First-principles data

crystal  space group  case  theory  remark  result  experiment
wolframite-type NiMoO4  -  Ca_Mo, dopant: Ca, 12.5%  B1WC  not the ground state  computed widest DOS gap near the Fermi level EF 1.539 eV; computed energy separation between the highest filled and lowest empty states 1.539 eV; total spin moment per cell 12 μB; maximum local spin moment 1.638 μB  undoped NiMoO4 (P2/c): band gap = 1.7 eV (polycrystal, 295 K, optical reflectance edge)
KCNS  -  (010) film, about 13 Å thick, with O for the outermost S  PBEsol  -  computed Eg 4.28 eV  -
triclinic H2CuFe2As2O10  P-1  Sn_As, 1 out of 4  AK13  not the ground state  total spin moment per cell 21 μB; maximum local spin moment 4.158 μB  -
tetragonal rubidium chloride RbCl2 (100)  I4/mmm  6.7 Å thick layer  r²SCAN+SOC  -  ionization energy 5.37 eV  -
monoclinic indium tantalum oxide InTaO4 (001)  C2/m  19.9 Å thick layer  SevenNet-l3i5 (machine-learned potential)  -  surface energy 1.00 J m⁻²  -
3R-MoS2  R3m  As substituting for Mo, 1 in 16  PET-OMat-S+D3(BJ) (machine-learned potential)  -  substitution energy E_sub 4.99 eV  -
orthorhombic cesium lanthanum copper selenide CsLa2CuSe4  Cmcm  neutral v_La, supercell size: 32 atoms, reference: pure elements  PBEsol  doubtful  formation energy E_f 7.34 eV  -
PdSn5  Fmmm  Zn substituting for Pd, 1 in 4  r2SCAN  -  D(E) averaged from about 0.4 eV below to about 0.4 eV above EF 0.413 states/eV per atom  -
C15 NbCo2  Fd-3m  Ga substituting for Co, 1 in 16  r²SCAN+rVV10  -  D(E) averaged from about 0.4 eV below to about 0.4 eV above EF 1.346 states/eV per atom  -
L10 FeNi  P4/mmm  -  WC  -  total magnetic moment per atom 1.56 Bohr magnetons per atom  Fe0.5Ni0.5 (alloy, Fm-3m): saturation moment per atom = 1.56 μB (single crystal, 300 K, disordered, volume magnetization)
tetragonal Ti3Rh2Pd intermetallic  P4/mmm  (110)-oriented surface, 8.2 Å thick layer  r²SCAN+rVV10  -  D(E) averaged from about 0.2 eV below to about 0.2 eV above EF 1.071 states/eV per atom  -
Zr4InGeN2  P-6m2  -  PBEsol  -  D(E) averaged from about 0.2 eV below to about 0.2 eV above EF 0.424 states/eV per atom; shear modulus (VRH average) 81.67 GPa; VRH-averaged elastic modulus E 208.4 GPa; elastic tensor component C11 245.8 GPa; elastic tensor component C12 87.34 GPa; elastic tensor component C13 122.1 GPa  -
hexagonal PtNi2Cu3 intermetallic  P-6m2  (11-20)-oriented surface, 5.2 Å thick layer  PBEsol+DMFT  -  computed Eg 0.00 eV  -
MgPd3Cu2 intermetallic  -  (10-10)-oriented film, approximately 7 Å thick, {211} in cubic notation  PBEsol  -  D(E) averaged from about 0.2 eV below to about 0.2 eV above EF 0.313 states/eV per atom  -
tetragonal Rh4Cu intermetallic  I4/m  (110)-oriented surface, 12.6 Å thick layer  OFR2  -  D(E) averaged from about 0.2 eV below to about 0.2 eV above EF 1.359 states/eV per atom  -
trigonal titanium indium sulfide Ti3InS6  P-3m1  neutral v_Ti (site 2 of 2), supercell size: 30 atoms, reference: pure elements  PET-OMat-S (machine-learned potential)  doubtful: it includes the strain energy of another functional's geometry  formation energy E_f 3.26 eV  -
hexagonal strontium nickel copper arsenide Sr2NiCuAs2  P-6m2  neutral v_As (next to 3 Ni), supercell size: 24 atoms, reference: pure elements  SG4  doubtful: it includes the strain energy of another functional's geometry  formation energy E_f 3.73 eV  -
trigonal Mg2Zn6S7Se  P3m1  Te_S (site 4 of 7), 1 out of 21  TM  doubtful: it includes the strain energy of another functional's geometry  substitution energy E_sub 1.08 eV  -
tetragonal Ti2RuRhCo2Al2  P-4m2  -  r2SCAN  -  D(E) averaged from about 0.4 eV below to about 0.4 eV above EF 0.276 states/eV per atom; degree of spin polarisation around EF 90.16 %; maximum local spin moment 0.885 μB  -
rutile GeO2  -  vanadium-for-germanium substitution, 1 out of 8  LDA+U  -  total spin moment per cell 1 μB; maximum local spin moment 0.979 μB  -
cubic ScAgZn2 intermetallic  F-43m  (110)-oriented surface, 4.5 Å thick layer  PBEsol  doubtful  D(E) averaged from about 0.2 eV below to about 0.2 eV above EF 0.572 states/eV per atom  -
orthorhombic Mg2Y3Au2AgIn  Amm2  -  optPBE-vdW  doubtful: it includes the strain energy of another functional's geometry  E_form -0.63 eV per atom  -
tetragonal palladium platinum germanide PdPtGe (100)  I-4m2  6.0 Å thick layer  HSE06  -  computed Eg 0.00 eV  -
Ca2PtZn3Ga4  P-4m2  Zr substituting for Ca, 1 in 8  r²SCAN+SOC  doubtful: it includes the strain energy of another functional's geometry  substitution energy E_sub 0.76 eV  -